First-principles data

[HSE06] wolframite-type NiMoO4 [P2/c], -1% biaxial strain in the (010) plane (remark: not the ground state): largest local magnetic moment (spin contribution) = 1.740 μB, energy difference ΔE with respect to the unstrained lattice = 1.877 meV atom⁻¹, ⟨σ∥⟩ (tension positive) = -2.896 GPa; vs measured: unstrained NiMoO4 (C2/m): ordered moment = 1.45 μB (for Ni, 1.5 K, neutron powder diffraction)
[PBEsol+SOC] Na2MnSnI6 [R3]: largest local magnetic moment (spin contribution) = 4.290 μB, largest absolute orbital contribution to an atom's magnetic moment = 0.030 μB
[PBEsol] cubic double perovskite Sr2MnWO6 [Fm-3m]: largest local magnetic moment (spin contribution) = 1.255 μB; vs measured: Sr2MnWO6 (P21/c): ordered moment = 4.54 μB (for Mn, 2.4 K, neutron powder diffraction)
[LDA] KCoO2 [P4/nmm, tetragonal], under biaxial strain of -1% in the (001) plane (remark: not the ground state): largest local magnetic moment (spin contribution) = 2.834 μB